Calculated properties

crystal	symmetry	case	functional	remark	result	experiment
tin dioxide	P6<sub>2</sub>22	-	PBE	-	volume 23 Å³ per atom	SnO2 (P42/mnm): volume 11.92 Å³/atom (diffraction)
AgSe	F-43m	-	PBE	-	calculated band gap 0.0 eV	-
greenockite (cadmium sulfide)	-	under biaxial strain of +2.4% in the (11-20) plane	LDA	-	calculated smallest direct gap 0.811 eV	unstrained CdS (hexagonal, P63mc): band gap 2.42 eV
SnGe	I-4m2	-0.5% biaxial strain in the (110) plane	PBE	-	volume 24 Å³ per atom	-
FeMo<sub>4</sub>Sm<sub>9</sub>	P6<sub>3</sub>/mmc	-	PBE	-	formation energy 0.2 eV per atom	-
Ta3CN2	Imm2	-	PET-OMat-S (machine-learned potential)	-	energy relative to the Amm2 order 4.466 meV/atom	-
Fe<sub>6</sub>TmSb<sub>6</sub>	Cmcm	-	PBE	-	volume 18 Å³ per atom	-
Hf<sub>3</sub>PbSr<sub>2</sub>O<sub>9</sub>	P4/mmm	at p = 4 GPa	HSE06	-	calculated band gap 4.4 eV	-
InY<sub>2</sub>N<sub>3</sub>	P-3m1	-	PET-MAD-S 1.6 (machine-learned potential)	-	formation energy -1.3 eV per atom	-
SnAs	Fm-3m	on the lattice of SnSb	r2SCAN+rVV10	-	density of states within about 0.2 eV of the Fermi level 0.398 states/eV per atom; mean Fermi velocity 12.65 10⁵ m/s	-
Ca2Pb3Si3	P-4m2	-	PET-MAD-S 1.6 (machine-learned potential)	-	volume 24 Å³ per atom	-
GeBiInTe<sub>4</sub>	-	isolated sheet, in-plane ε<sub>xx</sub> = ε<sub>yy</sub> = +1%	PBE	-	mean distance to the nearest neighbour 3.005 Å; height between the outermost atoms 10.64 Å; shortest distance from Ge to its first shell of neighbours 3.020 Å; longest distance from Ge to its first shell of neighbours 3.023 Å	-
ScNbO4	P-4m2	on the lattice of YNbO4	TPSS	doubtful	electron effective mass 0.61 electron masses	-
Ni<sub>6</sub>PtCo	P4/mmm	-	PBEsol	-	magnetic moment 0.8 μB per atom	-
VNbN<sub>2</sub>	P3m1	under biaxial strain of +0.5% in the (0001) plane	WC	-	density of states within about 0.2 eV of the Fermi level 0.399 states/eV per atom	-
SnGe<sub>2</sub>Si<sub>3</sub>N<sub>8</sub>	C2/m	-	PET-OMat-S (machine-learned potential)	without LO-TO splitting	highest zone-center phonon 833 cm⁻¹	-
CuAlCr4S8	F-43m	+2% biaxial strain in the (111) plane	PBE	-	magnetic moment 0.9 μB per atom	-
1T-platinum diselenide	-	-	r2SCAN+rVV10	doubtful: it relaxed to a cell whose proportions differ from the given one's by over 8%; without LO-TO splitting	highest zone-center phonon 227 cm⁻¹	-
ZrHf<sub>2</sub>GeSi<sub>2</sub>N<sub>8</sub>	C2	ε_[010] = +2%, uniaxial	vdW-DF-cx	-	calculated smallest direct gap 1.788 eV	-
B<sub>2</sub>NSb	P3m1	-	PET-OMat-S (machine-learned potential)	-	volume 12 Å³ per atom	-
K2NiF4-type ZrSr<sub>2</sub>O<sub>4</sub>	-	+1% axial strain along [110] at fixed cross-section	PBE	-	calculated band gap 3.2 eV	-
GaIn<sub>2</sub>N<sub>3</sub>	P3m1	under biaxial strain of -1.5% in the (0001) plane	GFN1-xTB (tight binding)	-	energy relative to the unstrained cell 3.561 meV/atom; mean in-plane stress, positive in tension -2.315 GPa	-
SnSiO<sub>4</sub>	P2	under biaxial strain of +1.6% in the (100) plane	PBE+D3(BJ)	-	volume 14 Å³ per atom	-
NaTl-type ZnLi	-	-	AM05	-	density of states within about 0.2 eV of the Fermi level 0.303 states/eV per atom; mean Fermi velocity 10.18 10⁵ m/s	-
β-diplatinum silicide	-	-	r2SCAN	-	lattice constant a 6.479 Å; lattice constant c 3.615 Å; density 15.86 g/cm³; mean distance to the nearest neighbour 2.412 Å; shortest distance from Pt to its first shell of neighbours 2.366 Å; longest distance from Pt to its first shell of neighbours 2.861 Å	a = 6.436, c = 3.569 Å (β, Fe2P type), density 16.271 g/cm³ (β, Fe2P type, X-ray density)
NbW	P21/m	-	PET-OMAD-S (machine-learned potential)	-	formation energy 0.0 eV per atom	-
AlGa<sub>2</sub>ScN<sub>4</sub>	P-42m	at p = 4 GPa	PBEsol	-	lattice constant a 4.548 Å; lattice constant c 4.480 Å; density 4.792 g/cm³; mean distance to the nearest neighbour 1.928 Å; shortest distance from Ga to its first shell of neighbours 1.953 Å; longest distance from Ga to its first shell of neighbours 1.953 Å	-
NiPtCo<sub>2</sub>	Pmmm	-	PBE	-	formation energy 0.0 eV per atom	-
AgHf<sub>2</sub>	I4/mmm	-	PBEsol	without LO-TO splitting	highest zone-center phonon 160 cm⁻¹	-
SnGe3SSe3	Pmm2	at 8 GPa	PBEsol	-	lattice constant a 3.827 Å; lattice constant b 5.442 Å; lattice constant c 7.675 Å; density 6.291 g/cm³; mean distance to the nearest neighbour 2.666 Å; shortest distance from Se to its first shell of neighbours 2.664 Å	-
Zr2PdPtGeSi	Pmm2	on the lattice of Ti2PdPtGeSi	PBE	-	calculated smallest direct gap 1.084 eV	-
TmMnSi	Pnma	-	PBE	-	volume 18 Å³ per atom	-